Computed values

- AlN (space group F-43m), C substituting for N, 1 in 27: DFT-PBEsol theoretical maximum gap around the Fermi energy 2.384 eV, theoretical E_LUMO − E_HOMO 0.000 eV [experimental value: undoped AlN (zinc blende, F-43m): band gap = 5.34 eV (indirect)]
- molybdenum disulfide, two-dimensional crystal: HSE06@PBE theoretical maximum gap around the Fermi energy 2.256 eV, theoretical E_LUMO − E_HOMO 2.256 eV
- HgZn3S4 (space group P-4m2), neutral Hg vacancy, under +1.2% of biaxial strain in the (001) plane (on the ordered crystal's own axes), 32-atom cell: DFT-HSE06 theoretical maximum gap around the Fermi energy 1.927 eV, theoretical E_LUMO − E_HOMO 0.000 eV
- corundum-type In2O3 (space group R-3c), Ce substituting for In, 1 in 12: PBEsol0 (remark: doubtful: the moment doesn't fit the electron count, so bands are partly filled on this k-mesh) theoretical maximum gap around the Fermi energy 2.503 eV, theoretical E_LUMO − E_HOMO 0.000 eV, M_tot per cell 0.774 Bohr magnetons, maximum local spin moment 0.765 Bohr magnetons [experimental value: undoped In2O3 (rhombohedral (corundum-type), from the matched diffraction card and hexagonal indexing, R-3c): optical gap = 3.08 eV (powder, UV-visible absorption)]
- bismuth selenoiodide (space group No. 62), S atom occupying an I lattice site, 1/8 substitution: r2SCAN+rVV10 theoretical maximum gap around the Fermi energy 1.233 eV, theoretical E_LUMO − E_HOMO 0.396 eV [experimental value: undoped BiSeI (Pnma): band gap = 1.29 eV (powder, diffuse reflectance)]
- silica (space group No. 5): WC theoretical maximum gap around the Fermi energy 5.842 eV, theoretical E_LUMO − E_HOMO 5.842 eV [experimental value: SiO2 (phase not stated): band gap = 8.8 eV (approximate value)]
- PtSnS₄ (space group No. 156), Bi atom occupying a Pt lattice site, 1/4 substitution: DFT (LDA) theoretical maximum gap around the Fermi energy 0.241 eV, theoretical E_LUMO − E_HOMO 0.000 eV
- H₂CoO₂ (space group No. 12), neutral H vacancy, 30-site supercell: HSEsol theoretical maximum gap around the Fermi energy 2.946 eV, theoretical E_LUMO − E_HOMO 2.946 eV, M_tot per cell 3 Bohr magnetons, maximum local spin moment 2.650 Bohr magnetons
- Ge3N4 (space group P31c), neutral Ge vacancy (site 2 of 2), 28-atom cell: DFT-PBE theoretical maximum gap around the Fermi energy 1.216 eV, theoretical E_LUMO − E_HOMO 0.144 eV
- GaInSSe (space group No. 187): DFT-HSE06 theoretical maximum gap around the Fermi energy 1.588 eV, theoretical E_LUMO − E_HOMO 1.588 eV
- Al₅In₂P₆As (space group No. 8): PBE0@PBE theoretical maximum gap around the Fermi energy 2.554 eV, theoretical E_LUMO − E_HOMO 2.554 eV
- GeSi3O8 (space group C2): DFT-PBEsol theoretical maximum gap around the Fermi energy 4.599 eV, theoretical E_LUMO − E_HOMO 4.599 eV
- InYBa₂Te₅ (space group No. 4), Se atom occupying a Te lattice site (next to 2 Y), 1/20 substitution: DFT-r2SCAN theoretical maximum gap around the Fermi energy 1.164 eV, theoretical E_LUMO − E_HOMO 1.164 eV [experimental value: undoped InYBa2Te5 (Cmc21): band gap = 1.36 eV (powder, diffuse reflectance)]
- PtK₂C₂ (space group No. 164), B atom occupying a C lattice site, doped with 8.33% boron: DFT-PBEsol (remark: doubtful) theoretical maximum gap around the Fermi energy 0.543 eV
- Ga₅AlSe₆, two-dimensional crystal: HSE06@PBE theoretical maximum gap around the Fermi energy 2.701 eV, theoretical E_LUMO − E_HOMO 2.701 eV
- Y₂TeO₆ (space group No. 148), neutral H in an interstitial position, 36-site supercell: r2SCANh theoretical maximum gap around the Fermi energy 2.276 eV, theoretical E_LUMO − E_HOMO 1.304 eV, M_tot per cell 1 Bohr magnetons, maximum local spin moment 0.219 Bohr magnetons
- SnTiSi₂O₈ (space group No. 71): DFT-HSE06 theoretical maximum gap around the Fermi energy 3.506 eV, theoretical E_LUMO − E_HOMO 3.506 eV
- ordered Zr₀.₇₅Ti₀.₂₅O₂ (space group No. 121), neutral O vacancy (4-fold site), 24-site supercell: DFT-HSE06 theoretical maximum gap around the Fermi energy 3.085 eV, theoretical E_LUMO − E_HOMO 1.704 eV
- Al2S3 (space group R-3c): DFT-PBE theoretical maximum gap around the Fermi energy 2.437 eV, theoretical E_LUMO − E_HOMO 2.437 eV [experimental value: Al2S3 (α, P61): band gap = 4.1 eV (300 K)]
- Rb₂GeS₃ (space group No. 12): HSE06@PBE theoretical maximum gap around the Fermi energy 3.312 eV, theoretical E_LUMO − E_HOMO 3.312 eV
- HgZnS2 (space group P3m1): PBE+D3(BJ) theoretical maximum gap around the Fermi energy 0.492 eV, theoretical E_LUMO − E_HOMO 0.492 eV
- Mg2CdZnO4 (space group Pm), Bi substituting for Mg (site 2 of 2), 12.5% Bi: DFT-PBEsol theoretical maximum gap around the Fermi energy 1.484 eV, theoretical E_LUMO − E_HOMO 0.000 eV
- In5GaS6, sheet: DFT-HSE06 theoretical maximum gap around the Fermi energy 2.941 eV, theoretical E_LUMO − E_HOMO 2.941 eV
- ordered Cd₀.₅Zn₀.₅Te (space group No. 156), Al atom occupying a Cd lattice site (site 1 of 2), 1/8 substitution: AM05 theoretical maximum gap around the Fermi energy 0.976 eV, theoretical E_LUMO − E_HOMO 0.000 eV